Simulation summary

Al2Ga3N3As2 (R3m) was studied in MACE-MPA-0 (machine-learned potential), where its shear modulus (Hill average) equals 31.30 GPa, its Young's modulus (Hill average) equals 84.41 GPa, its elastic constant C11 equals 125.6 GPa, its elastic constant C12 equals 56.03 GPa, its elastic constant C13 equals 77.37 GPa and its elastic constant C33 equals 190.2 GPa. Cd4Mg3S2Se5 (R3m) was studied in PET-OMAD-S (machine-learned potential), where its shear modulus (Hill average) equals 14.10 GPa, its Young's modulus (Hill average) equals 38.73 GPa, its elastic constant C11 equals 74.02 GPa, its elastic constant C12 equals 41.60 GPa, its elastic constant C13 equals 36.17 GPa and its elastic constant C33 equals 81.16 GPa. CdCaGeP2 (P63mc) was studied in DFT-PBE, where its shear modulus (Hill average) equals 25.73 GPa, its Young's modulus (Hill average) equals 65.94 GPa, its elastic constant C11 equals 92.93 GPa, its elastic constant C12 equals 30.02 GPa, its elastic constant C13 equals 31.41 GPa and its elastic constant C33 equals 81.53 GPa. Within PET-MAD-S 1.6 (machine-learned potential), Zn6Bi3As (R-3m) is found to have a shear modulus (Hill average) of 6.53 GPa, a Young's modulus (Hill average) of 18.76 GPa, an elastic constant C11 of 55.12 GPa, an elastic constant C12 of 44.28 GPa, an elastic constant C13 of 41.95 GPa and an elastic constant C33 of 74.61 GPa. cinnabar-type CdTe (P3121) was studied in Stillinger-Weber (force field), where its shear modulus (Hill average) equals 5.98 GPa, its Young's modulus (Hill average) equals 16.62 GPa, its energy relative to the wurtzite structure equals 276.5 meV/atom, its Poisson's ratio (Hill average) equals 0.390, its longitudinal speed of sound in a polycrystal equals 2.327 km/s and its transverse speed of sound in a polycrystal equals 0.987 km/s. Measurements on CdTe (F-43m) find a shear modulus of 14 GPa (polycrystal, 298 K) and a Young's modulus of 37.3 GPa. Measurements on CdTe (zincblende, F-43m) find a Poisson's ratio of 0.41, a longitudinal speed of sound of 3.4 km/s (300 K) and a transverse speed of sound of 1.7 km/s (300 K). tetragonal TiPbO3 was studied in PBE+U, where its shear modulus (Hill average) equals 38.94 GPa, its Young's modulus (Hill average) equals 97.38 GPa, its elastic constant C11 equals 179.4 GPa, its elastic constant C12 equals 83.11 GPa and its elastic constant C13 equals 49.89 GPa. When it is measured, the Young's modulus is 81 GPa (298 K), the C11 is 235 GPa (perovskite, 300 K, Brillouin scattering), the C12 is 101 GPa (single crystal, Brillouin scattering) and the C13 is 77 GPa (single crystal, Brillouin scattering). ScTaO4 (Pmn21) was studied in SevenNet-l3i5 (machine-learned potential), where its shear modulus (Hill average) equals 24.14 GPa, its Young's modulus (Hill average) equals 67.41 GPa, its Poisson's ratio (Hill average) equals 0.396, its longitudinal speed of sound in a polycrystal equals 5.905 km/s, its transverse speed of sound in a polycrystal equals 2.447 km/s and its elastic Debye temperature equals 304.2 K. Within GFN1-xTB (tight binding), Al5BP6 (Cm) is found to have a shear modulus (Hill average) of 40.92 GPa and a Young's modulus (Hill average) of 104.1 GPa. Within MACE-MPA-0 (machine-learned potential), AlGaP2 (P3m1) is found to have a shear modulus (Hill average) of 43.67 GPa, a Young's modulus (Hill average) of 112.3 GPa, an elastic constant C11 of 147.2 GPa, an elastic constant C12 of 64.49 GPa, an elastic constant C13 of 44.57 GPa and an elastic constant C33 of 186.1 GPa. Pd6GeSi2 (P-6) was studied in MACE-MPA-0 (machine-learned potential), where its shear modulus (Hill average) equals 49.01 GPa, its Young's modulus (Hill average) equals 133.5 GPa, its elastic constant C11 equals 221.6 GPa, its elastic constant C12 equals 131.4 GPa, its elastic constant C13 equals 142.4 GPa and its elastic constant C33 equals 179.9 GPa. Within PET-OMat-S (machine-learned potential), Co3SeSn2S (R3m) is found to have a shear modulus (Hill average) of 55.96 GPa, a Young's modulus (Hill average) of 140.9 GPa, an elastic constant C11 of 167.6 GPa, an elastic constant C12 of 61.54 GPa, an elastic constant C13 of 58.84 GPa and an elastic constant C33 of 182.8 GPa. ZnHgSe2 (P3m1) was studied in DFT-PBE, where its shear modulus (Hill average) equals 17.91 GPa, its Young's modulus (Hill average) equals 47.76 GPa, its elastic constant C11 equals 68.94 GPa, its elastic constant C12 equals 36.99 GPa, its elastic constant C13 equals 31.78 GPa and its elastic constant C33 equals 93.35 GPa. BAl3PSbAs2 (Amm2) was studied in PET-OMat-S (machine-learned potential), where its shear modulus (Hill average) equals 46.90 GPa and its Young's modulus (Hill average) equals 116.2 GPa. NiPd3Pt4Si8 (Pm) was studied in MACE-MPA-0 (machine-learned potential), where its shear modulus (Hill average) equals 67.14 GPa, its Young's modulus (Hill average) equals 177.8 GPa, its Poisson's ratio (Hill average) equals 0.324, its longitudinal speed of sound in a polycrystal equals 5.140 km/s, its transverse speed of sound in a polycrystal equals 2.621 km/s and its elastic Debye temperature equals 357.0 K. Ag3Co (Pmmm) was studied in MACE-MPA-0 (machine-learned potential), where its shear modulus (Hill average) equals 33.30 GPa, its Young's modulus (Hill average) equals 89.84 GPa, its Poisson's ratio (Hill average) equals 0.349, its longitudinal speed of sound in a polycrystal equals 3.842 km/s, its transverse speed of sound in a polycrystal equals 1.850 km/s and its elastic Debye temperature equals 244.1 K. Within MACE-MPA-0 (machine-learned potential), ScLaB2Te6 (R-3) (remark: doubtful: it relaxed to a cell whose proportions differ from the given one's by over 8%) is found to have a shear modulus (Hill average) of 11.14 GPa, a Young's modulus (Hill average) of 29.00 GPa, an elastic constant C11 of 55.76 GPa, an elastic constant C12 of 24.61 GPa, an elastic constant C13 of 18.39 GPa and an elastic constant C33 of 20.57 GPa. Within DFT-PBE, BeCd2S2Se (P3m1) is found to have a shear modulus (Hill average) of 13.04 GPa, a Young's modulus (Hill average) of 36.25 GPa, an elastic constant C11 of 62.96 GPa, an elastic constant C12 of 48.30 GPa and an elastic constant C13 of 40.45 GPa. AlGa2P3 (Imm2) was studied in GFN1-xTB (tight binding), where its shear modulus (Hill average) equals 38.19 GPa and its Young's modulus (Hill average) equals 96.80 GPa. Within DFT-PBEsol, wurtzite GaP is found to have a shear modulus (Hill average) of 49.44 GPa, a Young's modulus (Hill average) of 124.7 GPa, an elastic constant C11 of 159.2 GPa, an elastic constant C12 of 57.76 GPa and an elastic constant C13 of 40.70 GPa. Experimentally, GaP (F-43m) has a shear modulus of 56.5 GPa and a Young's modulus of 142 GPa. Al2Ni3Mn (P4/mmm) was studied in PET-OMat-S (machine-learned potential), where its shear modulus (Hill average) equals 52.15 GPa, its Young's modulus (Hill average) equals 140.6 GPa, its elastic constant C11 equals 171.1 GPa, its elastic constant C12 equals 145.4 GPa, its elastic constant C13 equals 143.4 GPa and its elastic constant C33 equals 181.2 GPa. Within PET-OMat-S+D3(BJ) (machine-learned potential), ScIn2N3 (Cmc21) is found to have a shear modulus (Hill average) of 47.99 GPa, a Young's modulus (Hill average) of 128.2 GPa, a Poisson's ratio (Hill average) of 0.336, a longitudinal speed of sound in a polycrystal of 5.812 km/s, a transverse speed of sound in a polycrystal of 2.889 km/s and an elastic Debye temperature of 389.3 K. Within MACE-MPA-0 (machine-learned potential), Zr4HfCN4 (R-3m) is found to have a shear modulus (Hill average) of 148.2 GPa, a Young's modulus (Hill average) of 374.1 GPa, an elastic constant C11 of 453.0 GPa, an elastic constant C12 of 159.5 GPa, an elastic constant C13 of 175.3 GPa and an elastic constant C33 of 431.9 GPa. NiPdPtFe (Pmm2) was studied in EAM (force field), where its shear modulus (Hill average) equals 55.13 GPa, its Young's modulus (Hill average) equals 150.1 GPa, its Poisson's ratio (Hill average) equals 0.361, its longitudinal speed of sound in a polycrystal equals 4.367 km/s, its transverse speed of sound in a polycrystal equals 2.034 km/s and its elastic Debye temperature equals 290.3 K. Within MACE-MPA-0+D3(BJ) (machine-learned potential), GaIn3Se4 (P3m1) is found to have a shear modulus (Hill average) of 16.29 GPa, a Young's modulus (Hill average) of 40.95 GPa, an elastic constant C11 of 70.47 GPa, an elastic constant C12 of 26.39 GPa, an elastic constant C13 of 8.61 GPa and an elastic constant C33 of 40.32 GPa. α-cristobalite GeO2 (P41212) was studied in DFT (r2SCAN), where its shear modulus (Hill average) equals 25.78 GPa, its Young's modulus (Hill average) equals 54.53 GPa, its elastic constant C11 equals 48.99 GPa, its elastic constant C12 equals 2.50 GPa, its elastic constant C13 equals 9.67 GPa and its elastic constant C33 equals 43.17 GPa. Experiment gives GeO2 (amorphous) a Young's modulus of 43 GPa. Experiment gives GeO2 (amorphous, vitreous) a shear modulus of 18.1 GPa (298 K). Within MACE-MPA-0 (machine-learned potential), Ni3Pt3FeCr (P-4m2) is found to have a shear modulus (Hill average) of 92.12 GPa, a Young's modulus (Hill average) of 241.6 GPa, an elastic constant C11 of 284.6 GPa, an elastic constant C12 of 173.3 GPa, an elastic constant C13 of 169.3 GPa and an elastic constant C33 of 326.9 GPa. Within DFT (r2SCAN), antifluorite Mg2Si is found to have a shear modulus (Hill average) of 51.08 GPa, a Young's modulus (Hill average) of 118.9 GPa, an elastic constant C11 of 128.8 GPa, an elastic constant C12 of 24.18 GPa and an elastic constant C44 of 50.26 GPa. In the lab, Mg2Si (Fm-3m) shows a shear modulus of 47.6 GPa (single crystal, isotropic average of measured single-crystal elastic constants), a Young's modulus of 120 GPa (antifluorite), a C11 of 121 GPa, a C12 of 22 GPa (300 K) and a C44 of 46.4 GPa (single crystal, 298 K, adiabatic). Within DFT-PBEsol, ZrCe2Se6 (P-3m1) (remark: doubtful) is found to have a shear modulus (Hill average) of 18.62 GPa, a Young's modulus (Hill average) of 51.40 GPa, an elastic constant C11 of 119.6 GPa, an elastic constant C12 of 57.67 GPa, an elastic constant C13 of 66.08 GPa and an elastic constant C33 of 67.06 GPa. Within PET-OMAD-S (machine-learned potential), Cd3BeS3Se (R3m) is found to have a shear modulus (Hill average) of 16.89 GPa, a Young's modulus (Hill average) of 46.38 GPa, an elastic constant C11 of 76.26 GPa, an elastic constant C12 of 48.29 GPa, an elastic constant C13 of 46.13 GPa and an elastic constant C33 of 125.0 GPa. PdCo3GeSi3 (R3) was studied in MACE-MPA-0 (machine-learned potential), where its shear modulus (Hill average) equals 76.89 GPa, its Young's modulus (Hill average) equals 204.3 GPa, its elastic constant C11 equals 300.4 GPa, its elastic constant C12 equals 143.9 GPa, its elastic constant C13 equals 141.1 GPa and its elastic constant C33 equals 333.0 GPa. In2Sc2YN5 (R3m) was studied in PET-OMat-S (machine-learned potential), where its shear modulus (Hill average) equals 94.86 GPa, its Young's modulus (Hill average) equals 239.9 GPa, its elastic constant C11 equals 332.1 GPa, its elastic constant C12 equals 106.4 GPa, its elastic constant C13 equals 83.93 GPa and its elastic constant C33 equals 318.1 GPa. Mg2SnGeO6 (R3) was studied in DFT-PBEsol, where its shear modulus (Hill average) equals 86.61 GPa, its Young's modulus (Hill average) equals 220.0 GPa, its elastic constant C11 equals 317.0 GPa, its elastic constant C12 equals 129.8 GPa and its elastic constant C13 equals 79.88 GPa.